First-principles data

- HfNb₂N₃ (P4/mmm), at 6 GPa: r2SCAN meta-GGA volume per atom 11 Å^3/atom
- AgAuRe₂O₈ (I4̄): r2SCAN meta-GGA E_form -1.3 eV atom⁻¹
- HfSnO₄ (P4/nbm): DFT (PBEsol) volume per atom 11 Å^3/atom
- YGa2AlN4 (Pm), -0.8% biaxial strain in the (001) plane: DFT (PBEsol) strain-induced change in total energy 1.435 meV/atom, average in-plane normal stress (+ tensile, − compressive) -2.056 GPa
- ordered Ga₀.₅Al₀.₅As₀.₅Sb₀.₅ (Pmm2), -1.5% uniaxial strain along [100]: PET-OMat-S+D3(BJ) (machine-learned potential) volume per atom 26 Å^3/atom
- GaAl₅As₆ (Cm), -1% uniaxial strain along [100]: DFT (PBE) strain-induced change in total energy 0.759 meV/atom, uniaxial tensile stress (negative in compression) -1.003 GPa
- 1T-RhTe₂: DFT (PBEsol) (remark: doubtful: it includes the strain energy of another functional's geometry) E_form -0.4 eV atom⁻¹
- Hf2VMoN4 (P4mm): DFT (PBE) (remark: not the ground state) volume per atom 11 Å^3/atom
- KLaHf₂O₆ (I4̄2m), +3% uniaxial strain along [001]: vdW-DF strain-induced change in total energy 9.069 meV/atom, uniaxial tensile stress (negative in compression) 6.415 GPa
- SiO₂ (I4₁/amd): DFT (PBE) (remark: without LO-TO splitting) maximum zone-center phonon frequency (no LO-TO splitting) 900 cm^-1 [experimental value: SiO2 (P42/mnm): highest zone-centre phonon = 966.2 cm⁻¹ (Raman)]
- AgIn₃ (I4/mmm), -2% biaxial strain in the (001) plane: DFT (PBEsol) out-of-plane strain normal to (001) 2.252 %
- VPF (Cmmm): DFT (PBEsol) (remark: not the ground state) theoretical density 3.950 g/cm3, average nearest-neighbor distance ⟨d_NN⟩ 2.115 Å, length of lattice vector a 6.913 Å, b-axis length 8.469 Å, length of lattice vector c 2.899 Å, P-site bond length averaged over the 3 nearest neighbours 2.352 Å
- LiSbO2 (P4mm), -1.6% uniaxial strain along [110]: HSE06@PBE (remark: doubtful: the step to a band edge, which was taken from another method's bands, may not hold here) calculated smallest direct gap 2.324 eV
- Co₂ZrSi₂ (I4/mmm), +1.5% biaxial strain in the (001) plane: PET-OMAD-S (machine-learned potential) strain-induced change in total energy 5.962 meV/atom, average in-plane normal stress (+ tensile, − compressive) 4.741 GPa
- ordered W₀.₅Mo₀.₅O₃ (Pm), -2% biaxial strain in the (001) plane: DFT-LDA (remark: doubtful) average electron effective mass 0.46 m_0
- Zn2Sn2C3 (R3m): DFT (PBEsol) length of lattice vector a 3.529 Å, length of lattice vector c 27.90 Å, theoretical density 6.690 g/cm3, average nearest-neighbor distance ⟨d_NN⟩ 2.103 Å
- Ag2ZnSnS4 (I-42m), +0.8% biaxial strain in the (100) plane: DFT (PBEsol) strain-induced change in total energy 0.442 meV/atom, average in-plane normal stress (+ tensile, − compressive) 0.422 GPa
- CaIrS2O (Cmcm), at 2.5 GPa: r2SCAN meta-GGA volume per atom 16 Å^3/atom
- Al3B5N8 (Cm): optB88-vdW average electron effective mass 0.42 m_0
- ordered In₀.₅Ga₀.₅AlO₃ (R3): DFT (PBE) average electron effective mass 0.29 m_0
- LaH₂ (P4₂/mnm): TPSS mean density of states in a window of roughly ±0.2 eV centred on E_F 0.493 states/eV per atom
- Zr₂N₂O (P1), -4.5% uniaxial strain along [001], other dimensions held: DFT-LDA calculated energy gap 1.8 eV
- 2H-WSSe (P63mc), +2% biaxial strain in the (0001) plane: rev-vdW-DF2 volume per atom 20 Å^3/atom
- Fe₃CoMn₃ (Cm), +1% biaxial strain in the (100) plane, other dimensions held: DFT (PBE) (remark: doubtful) calculated energy gap 0.0 eV